Computed values

[PET-OMat-S (machine-learned potential)] AgTa₂ (P3̄m1, no. 164): C44 = 30.58 GPa, VRH Poisson's ratio = 0.392, longitudinal wave velocity of the polycrystalline aggregate = 3.829 km s⁻¹, transverse elastic wave velocity in the polycrystal = 1.617 km s⁻¹, ΘD (elastic) = 207.0 K
[PBEsol] TaW3 (Pm-3m), on the lattice of TaCo3: lowest q = 0 optical phonon frequency ν_opt (minus sign if imaginary) = 206.3 cm⁻¹
[MACE-MPA-0 (machine-learned potential)] RuTiCN (P3m1, no. 156) (remark: without LO-TO splitting): ω_max(Γ) = 453 cm⁻¹
[PBEsol] Sn₃STe₂ (P3̄m1, no. 164): heat of formation = -0.33 eV atom⁻¹
[MACE-MPA-0 (machine-learned potential)] B2 OsTi: heat of formation = -0.71 eV atom⁻¹
[PBEsol] periclase (magnesium monoxide), +1% biaxial strain parallel to (111): lowest q = 0 optical phonon frequency ν_opt (minus sign if imaginary) = 376.8 cm⁻¹
[WC] boron subphosphide (R3̄m, no. 166), -1.2% biaxial strain parallel to (0001): direction-averaged hole mass mh (harmonic mean) = 0.739 m_0, energy relative to the unstrained structure = 4.333 meV per atom, average of the two in-plane principal stresses (tension taken as positive) = -6.733 GPa
[LDA] fcc titanium: density of electronic states g(E) within roughly 0.2 eV on either side of the Fermi level = 1.651 states/eV per atom, Fermi velocity averaged over the Fermi surface = 3.638 10⁵ m/s, direction-averaged ωp = 6.110 eV, orientation-averaged ρλ product = 5.147 10⁻¹⁶ Ω m²; vs experiment: Ti (P63/mmc): plasma energy 2.52 eV (Drude fit by eye to infrared optical constants)
[r2SCAN] VTaC₂ (R3m, no. 160): cell volume per atom = 12.6 Å3/atom
[rSCAN] HfSiC₂ (P3m1, no. 156), ε_[11̄00] = +1%, uniaxial: direction-averaged hole mass mh (harmonic mean) = 1.344 m_0, energy relative to the unstrained structure = 0.884 meV per atom, axial stress under uniaxial loading (tensile positive) = 2.231 GPa
[LDA] TiSiC₂ (P3m1, no. 156), ε_[0001] = +2%, uniaxial: cell volume per atom = 11.3 Å3/atom
[PBEsol] hexagonal zinc telluride (P6₃mc, no. 186): direction-averaged hole mass mh (harmonic mean) = 0.225 m_0, isotropic shear modulus μ (Hill approximation) = 23.72 GPa, modulus of elasticity (Hill average) = 61.51 GPa, C11 = 84.55 GPa, C12 = 37.65 GPa; vs experiment: ZnTe (F-43m): shear modulus 23.4 GPa, Young's modulus 61.1 GPa; ZnTe (phase not stated): hole mass 0.6 m_e (300 K, zincblende and wurtzite not distinguished)
[PET-OMAD-S (machine-learned potential)] MoTi2N3 (I4/mmm) (remark: without LO-TO splitting): ω_max(Γ) = 587 cm⁻¹
[MACE-MPA-0 (machine-learned potential)] Al₂RhCu (P4/mmm, no. 123): lowest q = 0 optical phonon frequency ν_opt (minus sign if imaginary) = 83.29 cm⁻¹
[PBEsol] dipotassium telluride (Fm3̄m, no. 225): lowest q = 0 optical phonon frequency ν_opt (minus sign if imaginary) = 107.2 cm⁻¹
[r2SCAN] ordered VTa₀.₅Nb₀.₅C₂ (P4/mmm, no. 123): density of electronic states g(E) within roughly 0.2 eV on either side of the Fermi level = 0.494 states/eV per atom, isotropic shear modulus μ (Hill approximation) = 216.8 GPa, modulus of elasticity (Hill average) = 528.9 GPa, C11 = 602.8 GPa, C12 = 202.1 GPa, C13 = 138.0 GPa
[PBE] CuAu-type IrNb: density of electronic states g(E) within roughly 0.2 eV on either side of the Fermi level = 0.827 states/eV per atom, Fermi velocity averaged over the Fermi surface = 6.149 10⁵ m/s
[PBEsol] ordered Cd₀.₅Zn₀.₅S₀.₅Se₀.₅ (P3m1, no. 156): isotropic shear modulus μ (Hill approximation) = 21.01 GPa, modulus of elasticity (Hill average) = 56.47 GPa, C11 = 84.65 GPa, C12 = 45.77 GPa, C13 = 41.92 GPa
[MACE-MPA-0 (machine-learned potential)] AlCo2Ag (P4/mmm): C44 = 109.9 GPa, VRH Poisson's ratio = 0.322, longitudinal wave velocity of the polycrystalline aggregate = 5.142 km s⁻¹, transverse elastic wave velocity in the polycrystal = 2.638 km s⁻¹, ΘD (elastic) = 371.9 K
[LDA] CuAu-ordered InGaP2 (P-4m2): cell volume per atom = 22.0 Å3/atom
[LDA] half-Heusler CuMgSb: density of electronic states g(E) within roughly 0.2 eV on either side of the Fermi level = 0.139 states/eV per atom
[PET-OMAD-S (machine-learned potential)] rutile-type osmium(IV) oxide, under 2.5 GPa pressure (remark: without LO-TO splitting): ω_max(Γ) = 741 cm⁻¹; vs experiment: OsO2 (rutile, P42/mnm) at ambient pressure: highest zone-centre phonon 727 cm⁻¹ (B2g, highest of Raman-active modes only, Raman scattering)
[PBEsol0] RbCl (Pm-3m), on the lattice of CsCl: computed bandgap = 6.45 eV; vs experiment: unstrained RbCl (NaCl type, Fm-3m): band gap 8.2 eV
[PBEsol] Rh (Fm-3m): compression modulus = 296 GPa; vs experiment: bulk modulus 280 GPa (fcc, 298 K, annealed)